{"compound": "In8GaSn6", "space_group": "R-3", "method": "r2SCAN", "D(EF) [per eV per atom]": 0.40}
{"compound": "rhombohedral PdCrF6", "space_group": "R-3, No. 148", "method": "HSE06", "calculated minimum direct band gap [eV]": 2.42}
{"compound": "orthorhombic BaCa2MoN4", "space_group": "Pbca, No. 61", "method": "r2SCAN", "elastic modulus c11 [GPa]": 143, "elastic modulus c12 [GPa]": 30.1, "elastic modulus c13 [GPa]": 41.4, "elastic modulus c22 [GPa]": 131, "elastic modulus c23 [GPa]": 49.7, "elastic modulus c33 [GPa]": 151}
{"compound": "monoclinic La2TaVN5", "space_group": "P21, No. 4", "method": "r2SCAN", "⟨q_Bader⟩(La) [e]": 1.90, "⟨q_Bader⟩(Ta) [e]": 2.38, "⟨q_Bader⟩(V) [e]": 1.84, "⟨q_Bader⟩(N) [e]": -1.60}
{"compound": "rhombohedral La2RhAg", "space_group": "R-3m, No. 166", "method": "r2SCAN", "absorption cross section per particle volume (C_abs/V) for a small sphere immersed in water, 400 to 700 nm [μm²/μm³]": 18, "absorption cross section per particle volume (C_abs/V) for a small sphere immersed in water, 700 to 1350 nm [μm²/μm³]": 6.2}
{"compound": "AgPS4", "space_group": "P-1", "method": "r2SCAN+rVV10 shifted to the HSE06 gap", "calculated blueshift of the absorption onset from the bandgap [eV]": 0.43, "direct absorption edge (α = 10 μm⁻¹) [eV]": 1.97, "η_max of an ideal 0.5 μm thick solar cell (direct transitions only) [%]": 20.4}
{"compound": "YPt2Cu3", "space_group": "P6/mmm", "method": "r2SCAN", "PDOS(EF) of yttrium 4d orbitals per eV per atom of Y": 0.35, "PDOS(EF) of platinum 5d orbitals per eV per atom of Pt": 0.13, "PDOS(EF) of copper 3d orbitals per eV per atom of Cu": 0.10}
{"compound": "orthorhombic Dy2Tl", "space_group": "Pmmn, No. 59", "method": "r2SCAN", "bare conduction-electron plasma energy Ep [eV]": 2.06, "smallest principal Drude plasma energy ħω_p [eV]": 1.99, "lowest plasmon energy ħω_pl [eV]": 12.54, "LSPR quality factor −ε′/ε″ (λ = 633 nm)": 0.00, "percentage of solar radiation absorbed by an opaque slab [%]": 47, "VLT (10 nm film) [%]": 28}
{"compound": "triclinic CaLaFe2Ge4", "space_group": "P1, No. 1", "method": "r2SCAN", "magnetic moment per atom [μB per atom]": 0.00}
{"compound": "MgPdAg2", "space_group": "P4/mmm", "method": "r2SCAN", "elastic modulus c11 [GPa]": 143, "elastic modulus c12 [GPa]": 94.5, "elastic modulus c13 [GPa]": 88.1, "elastic modulus c33 [GPa]": 143, "elastic modulus c44 [GPa]": 58.8, "elastic modulus c66 [GPa]": 60.8}
{"compound": "monoclinic Nb2RhTe4", "space_group": "C2/m, No. 12", "method": "r2SCAN", "reflectance (λ = 450 nm) [%]": 47, "reflectance (λ = 550 nm) [%]": 45, "reflectance (λ = 633 nm) [%]": 43, "reflectance (λ = 650 nm) [%]": 43}
{"compound": "Mn4Co3Rh", "space_group": "I4/mmm", "method": "r2SCAN", "reflectance dip wavelength [nm]": 740, "reflectance at the dip [%]": 40}
{"compound": "RbK3F4", "space_group": "Cmmm", "method": "HSE06", "calculated minimum direct band gap [eV]": 8.04, "bandgap calculated with spin–orbit coupling (SOC) [eV]": 8.01}
{"compound": "Tl6CdI2Br6", "space_group": "Fm-3m", "method": "r2SCAN+rVV10", "valence-band separation Ev1 − Ev2 [eV]": 0.00}
{"compound": "tetragonal Y3Co2In", "space_group": "P4/mmm, No. 123", "method": "r2SCAN", "calculated Eg [eV]": 0.00}
{"compound": "2H-AgGaO2", "space_group": "P63/mmc", "method": "HSE06", "calculated minimum direct band gap [eV]": 3.41, "bandgap calculated with spin–orbit coupling (SOC) [eV]": 2.06, "experiment": "AgGaO2 (3-layer polytype, R-3m): band gap 2.5 eV (powder, diffuse reflectance); AgGaO2 (β, Pna21): band gap 2.1 eV"}